First-principles data

## tetragonal CoPtRh₃Al₃ (space group P4mm, #99)
DFT (r2SCAN) results
density: 10.19 g/cm³
mean distance to the nearest neighbour: 2.527 Å
lattice constant a: 2.877 Å
lattice constant c: 12.68 Å
mean distance from the Rh site to its first shell of neighbours: 2.731 Å

## tetragonal Ba₃In₂O₆ (space group I4/mmm, #139)
SCAN0 results
theoretical band gap: 3.1 eV
measured: band gap 2.8 eV (tetragonal, powder)

## SnVS3Se (space group Pm)
rVV10 results
formation energy: -0.6 eV/atom

## Zr2CrHf2Mn (space group Cmcm), on the lattice of Zr2CrTi2Mn
DFT (PBEsol) results
bulk modulus: 199 GPa

## Cs2ReF2I4 (space group I4/mmm)
DFT (r2SCAN) results
remark: doubtful
lattice constant a: 8.107 Å
lattice constant c: 10.97 Å
mean distance from the Re site to its 2 nearest neighbours: 1.962 Å

## orthorhombic RbScGaF₇ (space group Amm2, #38)
HSE06+BSE results
binding energy of the lowest direct exciton: 1.510 eV
energy of the lowest bright exciton: 6.078 eV
refractive index at 589 nm with excitons: 1.596

## orthorhombic TaWMo₄CuIr (space group Pmm2, #25), biaxially strained by +3% in the (010) plane
DFT (PBEsol) results
volume: 16 Å³/atom

## SrTlO6I (space group P312), -2% uniaxial strain along [1-100]
hybrid DFT (HSE06) results
mean transverse strain: 0.788 %

## hexagonal PtS₂ (space group P6₃mc, #186)
SCAN results
hole mass (harmonic mean over directions): 1.666 m_e

## monoclinic SnSeO₅ (space group C2/c, #15)
DFT (r2SCAN) results
remark: doubtful
hole mass (harmonic mean over directions): 3.071 m_e

## rhombohedral Pb₂CdSnS₄ (space group R3m, #160)
MS-B86bl results
theoretical band gap: 0.6 eV

## Ca4Rh2Au2CN (space group I4/mmm)
WC results
volume: 19 Å³/atom

## triclinic ZrTi₃B₂ (space group P1̄, #2), biaxially strained by -0.75% in the (100) plane
DFT (r2SCAN) results
longest distance from Zr to its first shell of neighbours: 2.526 Å
strain normal to the (100) plane: 0.329 %

## trigonal W₂MoS₂Se₂Te₂ (space group P3m1, #156)
HLE17 results
remark: doubtful
theoretical band gap: 0.0 eV

## Rh3Ni7 (space group C2/m), +1% biaxial strain in the (100) plane
MACE-MPA-0 (machine-learned potential) results
energy relative to the unstrained cell: 2.891 meV/atom
mean in-plane stress, positive in tension: 3.784 GPa

## trigonal PbCd₃SSe₃ (space group P3m1, #156)
PET-OMAD-S (machine-learned potential) results
volume: 29 Å³/atom

## tetragonal AgSc₃As₂Te₂ (space group P4̄m2, #115)
revTPSS results
remark: doubtful: it includes the strain energy of another functional's geometry
formation energy: -0.8 eV/atom

## orthorhombic CSe₂ (space group Pnma, #62)
PET-OMat-S+D3(BJ) (machine-learned potential) results
volume: 29 Å³/atom

## monoclinic AuMnS₂ (space group P2/c, #13)
DFT (r2SCAN) results
remark: doubtful: it relaxed to a cell whose proportions differ from the given one's by over 8%
net magnetic moment: 1.0 μB/atom

## monoclinic Ca₂ScMoO₆ (space group C2/m, #12)
DFT (r2SCAN) results
density of states within about 0.2 eV of the Fermi level: 0.277 states/eV per atom

## tetragonal Pb₂GeSiP₄ (space group I4̄, #82)
HSE12s results
theoretical smallest direct gap: 0.684 eV

## hexagonal Xe (space group P6₃/mmc, #194)
r2SCAN+D3(BJ)-ATM+SOC results
mean electron effective mass: 0.40 m_e

## MnFeGe (space group Pmmn), at 6 GPa
DFT (r2SCAN) results
longest distance from Mn to its first shell of neighbours: 3.129 Å
change in volume: -4.107 %

## monoclinic HfNiSi₃ (space group P2/m, #10), biaxially strained by +0.8% in the (100) plane
DFT (r2SCAN) results
density of states within about 0.2 eV of the Fermi level: 0.176 states/eV per atom
energy relative to the unstrained cell: 1.961 meV/atom
mean in-plane stress, positive in tension: 2.719 GPa